Compound  Symmetry  System  Functional  Enthalpy of formation [eV atom⁻¹]  measured
Ba2PtCu  Amm2, No. 38  -  r²SCAN  -0.47  -
ZrCu2Cd  Fm-3m, No. 225  -  r²SCAN  -0.17  -
CaYAlO4  R3m  -  r²SCAN  -3.37  -
CrZr3S8  R-3m, No. 166  -  r2SCAN+rVV10  -1.47  -
Mg2CdO3  P-3m1, No. 164  -  HSEsol  -2.24  -
Gd3AlO  Pm-3m, No. 221  -  r2SCAN+rVV10  -1.47  -
LiGeTaO5  P21/c  -  r²SCAN  -2.52  -
Ba9Y2Si6O24  R-3, No. 148  -  r²SCAN  -3.33  -
SbTeS5  P1, No. 1  -  r2SCAN+rVV10  -0.01  -
Li2MoO4  R-3  -  r²SCAN  -2.32  formation enthalpy -1520 kJ/mol (298.15 K, National Bureau of Standards evaluation of thermochemical measurements)
Cu8Ti15SiO40  P1  -  r²SCAN  -2.60  -
AlSb  F-43m  -  HSE  -0.29  formation enthalpy -50.2 kJ/mol (cubic, 298 K)
AuGeI5  C2/c, No. 15  -  r2SCAN+rVV10  -0.18  -
RbSr2BiO5  Immm, No. 71  -  r²SCAN  -2.11  -
K2BaMnV2O8  P-3m1, No. 164  -  r2SCAN+U  -2.60  -
Cs4LaSc3P8S28  C2, No. 5  -  HSEsol  -0.99  -
HoTaO4  P2/c  -  r²SCAN  -3.59  -
carbon dioxide  R-3c, No. 167  -  r2SCAN+rVV10  -1.37  -
Mg8Cd8OSe8S7  Cm  -  HSEsol  -1.15  -
HgSb2  I4_122, No. 98  -  r²SCAN  0.05  -
Mg3Pt4Ga  I4/mmm  -  r²SCAN  -0.88  -
ordered Mg0.25Zn0.75Se  I-42m, No. 121  -  r2SCANh  -1.05  -
Te2O5  P21  -  r²SCAN  -1.00  -
NaSrBi2  C2/m, No. 12  spin-unpolarized  r²SCAN  -0.59  -
ordered Mg0.8Cd0.2Se  P3m1, No. 156  -  r²SCAN  -1.33  -
Cs2AgTaSe4  Fddd, No. 70  -  r²SCAN  -1.15  -
YTl2  Cmmm, No. 65  -  r²SCAN  -0.37  -
SrCu5P3  Cmcm, No. 63  -  r²SCAN  -0.42  -
Y2RhZn  P21/m  -  r²SCAN  -0.64  -
Hf4TaN4  I4/m, No. 87  -  GGA-PBEsol  -1.64  -
In5Te3  Cmcm, No. 63  -  r2SCAN+rVV10  -0.21  -
Cs10NbAsS8Cl4  Imm2, No. 44  -  HSEsol  -1.47  -